According to HSE06 hybrid DFT, K3TaNb2O9 in Cmm2 has a calculated band gap of 3.13 eV.
According to HSE06 hybrid DFT, CuNbO3 in #148 has a calculated band gap of 2.41 eV. Experimentally, CuNbO3 (C2/m) has a band gap of 1.89 eV (powder, diffuse reflectance).
At the r2SCAN meta-GGA level, GaAl3P4 in #31 shows a volume of 20.5 Å³ per atom.
At the r2SCAN meta-GGA level, VBO4 in #82 shows a density of 2.48 g/cm³, an energy above competing phases of 17 meV/atom and a cohesive energy of 6.19 eV/atom.
At the r2SCAN meta-GGA level, Nb2Mn2FeSi in #12 shows a shear modulus of 121 GPa and a Young's modulus of 298 GPa.
According to r2SCAN meta-GGA, Na4Sb2O5 in #1 has a magnetic moment of 0.00 μB per atom.
At the HSE06 hybrid DFT level, NaGa5O8 in #212 shows a magnetic moment of 0.00 μB per atom.
According to r2SCAN+rVV10, Cs2Se3S in #14 has a density of 4.05 g/cm³, an energy above competing phases of 37 meV/atom and a cohesive energy of 2.95 eV/atom.